Mg4ZnSe5 (I-4m2) by GGA-PBEsol (remark: without LO-TO splitting) → highest zone-center phonon 335 cm⁻¹
sodium thorium gold telluride (Na2ThAu2Te4) (No. 12) by GGA-PBEsol (remark: without LO-TO splitting) → highest zone-center phonon 166 cm⁻¹
scandium aluminum nitride (Sc6AlN7) (No. 148) by GGA-PBEsol (remark: without LO-TO splitting) → highest zone-center phonon 615 cm⁻¹
Ga5AlN6 (Cmmm) by r²SCAN (remark: without LO-TO splitting) → highest zone-center phonon 658 cm⁻¹
intermetallic TaVNi6 (No. 65), +3% axial strain in the [100] direction by r²SCAN (remark: without LO-TO splitting) → highest zone-center phonon 281 cm⁻¹
ordered Mg0.75Hg0.25S (No. 215), 1 GPa by r²SCAN (remark: without LO-TO splitting) → highest zone-center phonon 358 cm⁻¹
HfO2 (P42/nmc), +1.5% biaxial strain in the (110) plane by r²SCAN (remark: without LO-TO splitting) → highest zone-center phonon 677 cm⁻¹; vs experimental value: unstrained HfO2 (monoclinic, P21/c): highest zone-centre phonon 774 cm⁻¹ (highest Raman-active mode, Raman spectroscopy)
ilmenite-type MgGeO3 (No. 148) by HSE (remark: without LO-TO splitting) → highest zone-center phonon 724 cm⁻¹; vs experimental value: highest zone-centre phonon 719 cm⁻¹ (powder, 293 K, Raman spectroscopy)
barium lead magnesium oxide (BaPb2MgO) (No. 123) by WC (remark: without LO-TO splitting) → highest zone-center phonon 346 cm⁻¹
ordered Mo0.75W0.25O3 (No. 8), under biaxial strain of +2.4% in the (001) plane by GGA-PBEsol (remark: without LO-TO splitting) → highest zone-center phonon 1000 cm⁻¹
beryllium oxide (BeO) (No. 136), uniaxially strained by +4.5% along [100], zero transverse strain by r2SCAN+D3(BJ) (remark: without LO-TO splitting) → highest zone-center phonon 976 cm⁻¹; vs experimental value: unstrained BeO (bromellite, P63mc): highest zone-centre phonon 1097 cm⁻¹ (Raman)
cobalt palladium silicide (CoPdSi2) (No. 26) by GGA-PBEsol (remark: without LO-TO splitting) → highest zone-center phonon 426 cm⁻¹
beta-ZnMoO4, +1.5% axial strain in the [001] direction by HSE (remark: without LO-TO splitting) → highest zone-center phonon 916 cm⁻¹; vs experimental value: unstrained ZnMoO4 (P2/c): highest zone-centre phonon 878 cm⁻¹ (powder, FT-Raman)
scandium iridium rhodium silicide (ScIrRhSi2) (No. 119) by GGA-PBEsol (remark: without LO-TO splitting) → highest zone-center phonon 539 cm⁻¹
Ba2AuIn3 (Cm), +1.5% biaxial strain in the (001) plane by r²SCAN (remark: without LO-TO splitting) → highest zone-center phonon 133 cm⁻¹
Rb2AlF6 (P-3m1), on the lattice of K2AlF6 by HSE (remark: without LO-TO splitting) → highest zone-center phonon 583 cm⁻¹